First-principles data

orthorhombic intermetallic Pd$_{5}$Zn (Cmcm); r2SCAN (remark: the magnetic order is undecided); magnetization M: 0.09 μB per atom
ZrTiNi2Ge2 (P-4m2); HSE06; calculated bandgap energy: 0.81 eV
trigonal intermetallic Pt$_{8}$Ag (P$\bar{3}$1m); r2SCAN; ΔE$_{f}$: 0.02 eV/atom
triclinic Ba$_{6}$Ga$_{10}$Al$_{2}$O$_{23}$(O$_{2}$) (P1); r2SCAN; ρ: 4.94 g/cm^3; signed distance to the hull of all other phases (positive above): 30 meV atom⁻¹; atomization energy per atom: 5.27 eV/atom
cubic nickel boride Ni$_{2}$B(110) slab (Fm$\bar{3}$m), spin polarisation off; r2SCAN; γ$_{surf}$: 2.32 J/m²
KLaTe2 (R-3m), (10-14) surface; r²SCAN+rVV10; valence band maximum below the vacuum level: 4.87 eV
tetragonal nickel chromium oxide NiCr$_{2}$O$_{4}$ (P4$_{3}$2$_{1}$2); r²SCAN+U; bulk modulus B: 185 GPa; vs observed: NiCr2O4 (I41/amd): bulk modulus 183 GPa (powder, 300 K, synchrotron XRD in helium-loaded diamond-anvil cell)
tetragonal potassium tantalum niobium selenide KTa$_{14}$Nb$_{4}$Se$_{4}$ (P4/mmm); r2SCAN; shear modulus of elasticity: 42 GPa; Young's modulus (Y): 107 GPa